PET-MAD-S 1.6 (machine-learned potential) run on CuAu-ordered AlGaAs2 (P-4m2) finished: V/N = 23 Å³/atom
MACE-MPA-0+D3(BJ) (machine-learned potential) run on BiSbTe2 (P3m1) finished: V/N = 33 Å³/atom
LDA run on Sn5S4Se (Immm) finished: V/N = 24 Å³/atom
PET-MAD-S 1.6 (machine-learned potential) run on ferroelectric LiNbO3 (R3c), (0001) in-plane biaxial strain of +3% finished: V/N = 11 Å³/atom [lab value: unstrained LiNbO3 (R3c): volume 10.62 Å³/atom (293 K, diffraction)]
r²SCAN run on HfSiO4 (P4/mmm) finished: V/N = 9 Å³/atom [lab value: HfSiO4 (I41/amd): volume 10.73 Å³/atom (diffraction)]
PET-OMAD-S+D3(BJ) (machine-learned potential) run on In3GaS6 (R3), uniaxial strain ε = +0.75% along [11-20] finished: V/N = 20 Å³/atom
PET-MAD-S 1.6 (machine-learned potential) run on Ir3Te5Se (Cm), -0.8% biaxial strain in the (010) plane finished: V/N = 23 Å³/atom
r²SCAN run on SiC (Pmm2), +1.2% biaxial strain in the (010) plane finished: V/N = 11 Å³/atom [lab value: unstrained SiC (24-layer polytype, R3m): volume 10.37 Å³/atom (diffraction)]